Task: estimate the PBEsol result for NbNiSi [F-43m].
Answer: lattice parameter a 5.615 Å

As measured, SrSnO3 (orthorhombic, Pnma) has a density of 6.56 g/cm³ (powder, X-ray density).
Q: What does PBE give for cubic SrSnO3 [Pm-3m]?
A: The lattice parameter a is 4.112 Å, the ρ_calc is 6.074 g cm⁻³, the average nearest-neighbor distance is 2.226 Å and the average distance from Sr to its 12 nearest neighbors is 2.908 Å.

As measured, CaC2 (C2/c) has a = 6.6, b = 4.19, c = 7.31 Å (83 K, on the paper's own axes) and a density of 2.17 g/cm³ (II, X-ray density).
Q: What does r2SCAN give for monoclinic CaC2-II?
A: The lattice parameter a is 6.606 Å, the b is 4.172 Å, the c-axis length is 7.343 Å, the ρ_calc is 2.196 g cm⁻³, the average nearest-neighbor distance is 1.692 Å and the angle between the a and c axes of the conventional cell is 106.7 deg.

Experiment gives ScGe (Cmcm) a = 4.007, b = 10.06, c = 3.762 Å (powder, diffraction, on the paper's own axes).
Q: What does PBE give for ScGe [Cmcm, no. 63]?
A: The lattice parameter a is 4.021 Å, the b is 10.13 Å, the c-axis length is 3.787 Å, the ρ_calc is 5.064 g cm⁻³, the average nearest-neighbor distance is 2.702 Å and the shortest nearest-neighbor distance is 2.636 Å.

In experiments on Mn2V2O7 (C2/m), a = 6.71, b = 8.726, c = 4.97 Å (on the paper's own axes) and the density is 3.79 g/cm³ (thortveitite type, pycnometry).
Q: What does PBE give for thortveitite-type Mn2V2O7 (remark: not the ground state)?
A: The lattice parameter a is 6.440 Å, the b is 8.740 Å, the c-axis length is 5.051 Å, the ρ_calc is 3.874 g cm⁻³, the average nearest-neighbor distance is 1.803 Å and the angle between the a and c axes of the conventional cell is 102.6 deg.

Q: What does PBEsol give for a S_N center in willemite-II Si3N4 (1 of 16 replaced)?
A: The lattice parameter a is 6.553 Å, the average distance from the impurity site to the 3 nearest atoms is 2.125 Å and the volumetric strain based on volume per atom is 4.496 %.

Q: What does r2SCAN give for an Y_Mg center (site 2 of 2) in Mg2CdZn2O5 [Cm, no. 8] (16.7% Y doping)?
A: The lattice parameter a is 10.99 Å, the b is 3.345 Å, the c-axis length is 8.212 Å, the average distance from the impurity site to the 4 nearest atoms is 2.143 Å and the volumetric strain based on volume per atom is 3.688 %.

Task: estimate the PBEsol result for a W_V center in Ti3V2Si3 [P63/mcm, no. 193] (1 of 8 replaced).
Answer: lattice parameter a 7.284 Å, c-axis length 4.914 Å, average distance from the impurity site to the 8 nearest atoms 2.558 Å and volumetric strain based on volume per atom 0.802 %

Task: estimate the PBEsol result for ZnSiN2 [R3m, no. 160].
Answer: lattice parameter a 3.059 Å, c-axis length 15.49 Å, ρ_calc 4.822 g cm⁻³, average nearest-neighbor distance 1.779 Å and shortest nearest-neighbor distance 1.654 Å

Task: estimate the PBEsol result for a Bi_Ti center (site 1 of 2) in Ti3VO8 [Cmmm, no. 65] (1 of 6 replaced).
Answer: lattice parameter a 6.527 Å, b 6.656 Å, c-axis length 6.001 Å, average distance from the impurity site to the 6 nearest atoms 2.249 Å and volumetric strain based on volume per atom 6.596 %

Task: estimate the r2SCAN result for a P_C center (site 1 of 2) in CSi3 [P3m1, no. 156] (1 of 8 replaced).
Answer: lattice parameter a 3.485 Å, c-axis length 11.67 Å, average distance from the impurity site to the 4 nearest atoms 2.313 Å and volumetric strain based on volume per atom 4.259 %

Q: What does PBE give for a Zr_Sc center in ScAlN2 [P3m1, no. 156] (1 of 9 replaced)?
A: The lattice parameter a is 3.342 Å, the c-axis length is 5.239 Å, the average distance from the impurity site to the 4 nearest atoms is 2.071 Å and the volumetric strain based on volume per atom is 0.688 %.